First-principles data

Crystal & Symmetry & Case & Functional & Result & experimental value \\
\hline
trigonal Cs3 I9 Pb1 Sn2 & P-3m1, no. 164 & - & HSEsol & calculated band gap 1.01 eV & - \\
monoclinic As4 Na4 Pd1 Pt1 & C2/m, no. 12 & - & PW91 & calculated band gap 0.00 eV & - \\
rhombohedral Cl1 Y1 & R-3m, no. 166 & atomically thin sheet, 1 ML & r2SCAN+D3(BJ) & DOS near E_F (about ±0.2 eV) 1.798 states/eV per atom & - \\
zincite (ZnO) & - & (10-10) slab, t_film = 8.5 Å & PBE & ionization potential 5.81 eV & ionisation energy = 8 eV ((10-10) face) \\